{"formula": "AuGe7V16O48", "sg": "P1, No. 1", "xc": "r2SCAN+U", "remark": "the magnetic order is undecided", "largest local moment [μ_B]": 0.83}
{"formula": "intermetallic TiTaBi", "sg": "P4/nmm, No. 129", "xc": "r2SCAN", "total magnetic moment per atom [Bohr magnetons per atom]": 0.00}
{"formula": "Na3B4C32", "sg": "P2/m, No. 10", "xc": "r2SCAN", "density [g/cm3]": 1.82, "decomposition energy ΔE_d (compound minus competing phases) [meV/atom]": 38, "cohesion energy [eV/atom]": 7.01, "DOS(E_F) [per eV per atom]": 0.08}
{"formula": "TiSi5O12", "sg": "P2", "xc": "derived from the study of a defect (r2SCAN, against HSE06's band edges), and from the study of self-trapping (r2SCAN, with the carrier's self-interaction removed)", "energy cost of replacing a hole with a proton [eV]": -1.58}
{"formula": "KMo14Sb4 (potassium molybdenum antimonide)", "sg": "P4/mmm, No. 123", "xc": "r2SCAN", "density [g/cm3]": 8.21, "decomposition energy ΔE_d (compound minus competing phases) [meV/atom]": 40, "cohesion energy [eV/atom]": 4.75, "DOS(E_F) [per eV per atom]": 0.78}
{"formula": "intermetallic Ca6MgCu22", "sg": "Fm-3m, No. 225", "xc": "BEEF-vdW", "enthalpy of formation [eV/atom]": -0.13}
{"formula": "Sr2AgO3", "sg": "Immm", "xc": "r2SCAN", "enthalpy of formation [eV/atom]": -2.11}
{"formula": "Cu6Ni2O7 (copper nickel oxide)", "sg": "Fm-3m, No. 225", "xc": "r2SCAN, with the LDA for the positron", "positron lifetime in the defect-free lattice [ps]": 110}
{"formula": "diarsenic triselenide", "sg": "C2/m, No. 12", "measured": "volume 23.13 Å³/atom (diffraction)", "xc": "r2SCAN+D4", "volume [Å³/atom]": 24.4}
{"formula": "AlTi36N40 (aluminum titanium nitride)", "sg": "P4mm, No. 99", "xc": "r2SCAN", "total magnetic moment per atom [Bohr magnetons per atom]": 0.00}
{"formula": "Ta9Pt2C8", "sg": "R-3m", "xc": "r2SCAN", "enthalpy of formation [eV/atom]": -0.65}
{"formula": "TiV2MoO10 (titanium vanadium molybdenum oxide)", "sg": "P21, No. 4", "xc": "r2SCAN+rVV10", "volume [Å³/atom]": 14.9}
{"formula": "K2WS4", "sg": "Pnma", "xc": "HSE06+D3", "enthalpy of formation [eV/atom]": -1.03}
{"formula": "Lu3YN4 (lutetium yttrium nitride)", "sg": "P63/mmc, No. 194", "xc": "r2SCAN", "theoretical E_g [eV]": 0.87}
{"formula": "Ba4NiO5 (barium nickel oxide)", "sg": "Immm, No. 71", "case": "(001)-oriented surface", "xc": "r2SCAN", "r2SCAN-calculated energy of nondissociative adsorption of H2 [eV]": -0.09}
{"formula": "Mg2Hf5O12 (magnesium hafnium oxide)", "sg": "P-1, No. 2", "xc": "HSE06", "enthalpy of formation [eV/atom]": -3.42}